BEEF-vdW run on W2Si (space group P-3m1) finished: cell volume per atom = 15 Å³/atom
PBEsol run on LaPt2AgSi2 (space group P-3m1) finished: elastic constant C33 = 154.6 GPa, elastic constant C44 = 50.45 GPa, direction-averaged ω_p = 5.402 eV, in-plane Drude plasma frequency = 6.239 eV, intraband plasma frequency ω_p (E ∥ c) = 3.115 eV, ρ_0λ averaged over transport directions = 11.14 10⁻¹⁶ Ω m²
PBEsol+D3(BJ) run on strontium zinc oxide (SrZnO2) (space group Pnma) (remark: doubtful: this method may have relaxed the cell to another structure than the given one) finished: cell volume per atom = 13 Å³/atom; vs expt.: volume 13.90 Å³/atom (diffraction)
HSE06 run on Ni2GaAl (space group Fm-3m) finished: near-Fermi-level density of states (DOS, window half-width ≈ 0.2 eV) = 0.295 states/eV per atom, average Fermi velocity = 10.29 10⁵ m/s
r2SCAN+rVV10 run on HfZrS4 (space group P2/m), -1% uniaxial strain along [010] finished: E_strain = 1.009 meV atom⁻¹, tension-positive uniaxial stress = -1.425 GPa
r2SCAN+SOC run on Sn2Si7C (space group R3m) (remark: doubtful: it includes the strain energy of another functional's geometry) finished: E_form = 0.2 eV atom⁻¹
HISS run on NiAs-type TiSe (space group P63/mmc), +2% biaxial strain in the (11-20) plane, other dimensions held (remark: doubtful) finished: average Fermi velocity = 3.239 10⁵ m/s
PBEsol run on InBSb2 (space group C222) finished: E_form = 0.5 eV atom⁻¹
PBEsol+DMFT run on LiNbO3-type ZnTiO3 (space group R3c), -4.5% uniaxial strain along [0001] finished: highest long-lived on-site d-electron moment in the paramagnetic (PM) phase = 0.000 μB, largest equal-time local magnetic moment of any d shell = 1.166 μB
B3PW91 run on In6As5Sb (space group P-4m2) finished: calculated direct gap E_g,dir = 0.333 eV
Stillinger-Weber (force field) run on Cd5ZnSe2S2Te2 (space group Cm) finished: cell volume per atom = 28 Å³/atom
PBEsol0 run on BaIn2S2Se2 (space group Cccm) finished: calculated direct gap E_g,dir = 3.608 eV